First-principles data

formula	symmetry	case	method	remark	maximum local spin moment [Bohr magnetons]	experiment
FeAlF5	Immm	(100)-oriented surface, film 7.2 angstroms in thickness	RPBE	-	3.552	-
Ti3VO8	Pm	Va_Ti^0 (site 1 of 3), 24-atom simulation cell	GGA-PBE	doubtful	0.628	-
InCr3O4Cl4	-	two-dimensional structure	GGA-PBE	-	2.447	-
MnMoO4	P2/c	Ta_Mo, 1 out of 4	PBE+U	not the ground state	3.612	-
YVO4	I41/amd	Cd substituting for Y, 25% Cd	rSCAN	-	0.088	-
NaCuO	I4/mmm	Vac_Na^0, 36-atom simulation cell	GGA-PBE	-	0.063	-
In2GaN3	P3m1	Vac_In^0 (site 3 of 4), 36-atom simulation cell	GGA-PBE	-	0.495	-
hexagonal Gd2O3	P-3m1	(0001) surface, 17.3 Å film	DFT-LDA	-	6.778	-
Rb3Cr2Cl9	P63/mmc	W_Cr, 1 out of 4	GGA-PBEsol	-	2.546	-
MnB2MoO6	R-3	-	GGA-PBEsol	-	4.339	-
EuAg5	P6/mmm	-	GGA-PBE	-	6.782	-
MnS	R-3m	-	GGA-PBE	-	4.083	MnS (Fm-3m): ordered moment 4.54 μB (for Mn, at 4.2 K, by neutron diffraction)
CrGaS2Br2	Pmm2	two-dimensional structure, number of layers: 1	GGA-PBE	-	3.210	-
FePO3	R3m	-	DFT-LDA	-	3.911	-
CoO8I2	R-3	two-dimensional structure, 2 ML	rev-vdW-DF2	-	0.074	-
Li2CuW2O8	P-1	-	GGA-PBE	-	0.606	ordered moment 0.65 μB (for Cu, 1.5 K, neutron powder diffraction)